DFT results

CdSnO2 (P4mm) by rev-vdW-DF2 => E_f -1.12 eV per atom
GeSc2Se2Te2 (I-4m2) by HSEsol => calculated energy gap 0.69 eV
SnGe5 (Imm2), +1.6% biaxial strain in the (100) plane by GGA-PBEsol => volume per atom 25.3 Å³ per atom
Sc4InN5 (Immm) by GGA-PBEsol => lowest optical-branch frequency at the BZ center (negative for an imaginary mode) 117.7 1/cm
fluorite CdF2, ε_[110] = -3%, uniaxial by PBEsol+SOC => calculated energy gap 2.90 eV; vs lab value: unstrained CdF2 (Fm-3m): band gap 7.8 eV (an indirect gap, at an unstated temperature)
FePtB2 (Pmc21) by WC (remark: doubtful: it includes the strain energy of another functional's geometry) => E_f -0.13 eV per atom
TiWAl (P-6m2), pressure: 7.5 GPa by RPBE => volume per atom 15.6 Å³ per atom
LaScO3 (C2/m) by GGA-PBE (remark: doubtful) => electron effective mass m* 2.89 m0